First-principles data

Q: What does r2SCAN give for InGa2 in I4/mmm, #139 (+1% (001) biaxial strain) (remark: doubtful: the k-mesh, or the interpolation on it, may be too coarse)?
A: The strain energy per atom is 1.718 meV/atom and the mean in-plane normal stress in the tension-positive convention is 1.032 GPa.

Q: What does PET-MAD-S 1.6 (machine-learned potential) give for SnPb4Se5 in R-3m, #166 (-2.4% strain applied along the [1-100] axis)?
A: The strain energy per atom is 2.402 meV/atom and the uniaxial stress σ (positive in tension) is -1.054 GPa.

Q: What does HSE06 give for ZnSnSb2 in I-42d, #122 (+3% strain applied along the [100] axis)?
A: The theoretical minimum vertical band gap is 0.360 eV, the strain energy per atom is 4.387 meV/atom and the uniaxial stress σ (positive in tension) is 1.549 GPa.
As measured, unstrained ZnSnSb2 (chalcopyrite, I-42d) has a band gap of 0.4 eV.

Q: What does PET-MAD-S 1.6 (machine-learned potential) give for CdMg3S3Se in Amm2, #38?
A: The bulk modulus B is 56 GPa.

Q: What does r2SCAN give for Ca2In in Pnma, #62 (under biaxial strain of +2% in the (001) plane, other dimensions fixed)?
A: The average nearest-neighbor distance is 3.290 Å, the shortest Ca–neighbor distance in the first coordination shell is 3.235 Å and the first-shell Ca bond distance (max.) is 4.146 Å.

Q: What does PBEsol give for Sb3GaN4 in P3m1 (on the lattice of In3GaN4)?
A: The DOS within ~0.2 eV of E_F is 0.420 states/eV per atom.

Q: What does HSE06 give for Pt2ZnSi2 in P-3m1, #164 (at a pressure of 8 GPa)?
A: The DOS within ~0.2 eV of E_F is 0.231 states/eV per atom.

Task: estimate the PBEsol result for YNi3 in R-3m.
Answer: mean atomic volume 13.8 Å3/atom
Measurements on YNi3 (R-3m) find a volume of 14.57 Å³/atom (diffraction).

Task: estimate the HSE06 result for LaMnGe in P4/nmm (-1% uniaxial strain along [001]).
Answer: magnetic moment 1.26 μB per atom

Task: estimate the HSE06 result for BaAgAlF6 in P312, #149 (at a pressure of 1.5 GPa).
Answer: mean atomic volume 16.0 Å3/atom

Task: estimate the r2SCAN result for V2GaSi in P63/mmc.
Answer: DOS within ~0.2 eV of E_F 0.849 states/eV per atom, G_Hill 49.01 GPa, E_VRH 131.0 GPa, elastic constant C11 154.8 GPa, elastic constant C12 117.4 GPa and elastic constant C13 117.6 GPa

Q: What does PBEsol give for InGa4Al2N7 in R3m, #160 (remark: doubtful)?
A: The electron band mass is 0.19 mₑ.

Task: estimate the r2SCAN result for Co6Sn5Al in Cmmm, #65 (+2.4% (010) biaxial strain).
Answer: cell length a 4.457 Å, b 12.74 Å, lattice parameter c 6.298 Å, crystal density 9.047 g/cm3, average nearest-neighbor distance 2.604 Å and shortest Co–neighbor distance in the first coordination shell 2.584 Å

Task: estimate the HSE06 result for MgZnC in P-43m.
Answer: mean atomic volume 12.2 Å3/atom

Task: estimate the mBEEF result for L12 TiPd3 (-1.2% (111) biaxial strain).
Answer: strain energy per atom 5.821 meV/atom and mean in-plane normal stress in the tension-positive convention -5.176 GPa

Q: What does r2SCAN+D3(BJ) give for C26H12Br4FeO2S12 in C2/c, #15 (-1% (001) biaxial strain)?
A: The DOS within ~0.4 eV of E_F is 0.097 states/eV per atom, the spin polarization near the Fermi level is -29.60 % and the largest local spin magnetic moment μ_spin is 3.841 μ_B.